DFT results

| Compound | Space group | System | Theory | Result | observed |
|---|---|---|---|---|---|
| cubic Rh7Sn | Fm-3m | - | DFT-r2SCAN | bulk modulus K 252 GPa | - |
| hexagonal CSeY2 | P63/mmc | - | DFT-r2SCAN | formation energy -1.4 eV/atom | - |
| alpha-tin(II) sulfide | Pnma | - | rev-vdW-DF2 | atomic volume 25 Å³/atom | volume = 24.31 Å³/atom (diffraction) |
| alamosite (lead(II) metasilicate) | - | (010) slab | DFT-r2SCAN | specific surface energy 0.5 J m⁻² | - |
| hexagonal BPt4Sm(0001) surface | P6/mmm | - | RPBE | DFT-RPBE adsorption energy E_ads of C 2.21 eV; CH3 adsorption energy (RPBE) 0.44 eV; C adsorption energy minus CH3 adsorption energy (RPBE) 1.78 eV | - |
| rhombohedral C6Sc6W | R-3 | - | DFT-r2SCAN | atomic volume 13 Å³/atom | - |
| OsTe2 | Pa-3 | - | r2SCANh | computed minimum direct band gap 0.66 eV; crystal density 11.19 g/cc; formation energy ΔE_cp relative to the most competing phases 12 meV atom⁻¹ | - |
| Ru2TiAl | I4/mmm | - | DFT-r2SCAN | net magnetic moment μ 0.0 μB per atom | - |
| monoclinic Ca3CoNaO6 | C2/c | - | DFT-r2SCAN | atomic volume 12 Å³/atom | - |
| tetragonal Al2Au2Th | P4/nmm | - | DFT-r2SCAN | bulk modulus K 126 GPa | - |
| cubic Ag2AsF7 | Fd-3m | - | DFT-HSE06 | computed bandgap energy 3.0 eV | - |
| Zr5N2 | C2/c | - | DFT-r2SCAN | shear modulus μ 74 GPa; Young's modulus (Y) 192 GPa | - |
| tetragonal Al4C4Th | I4 | - | DFT-r2SCAN | bulk modulus K 158 GPa | - |
| rhombohedral Al10Fe4Ni5 | R-3m | neutral vacant iron site | DFT-r2SCAN | total magnetic moment change ΔM upon vacancy formation 0.76 Bohr magnetons | - |
| cubic AlAu2Ti(111) surface | Fm-3m | - | DFT-r2SCAN | workfunction 4.6 eV | - |
| monoclinic AgNa2O4Sb | P2/c | - | DFT-PBEsol | crystal density 5.42 g/cc; formation energy ΔE_cp relative to the most competing phases 18 meV atom⁻¹ | - |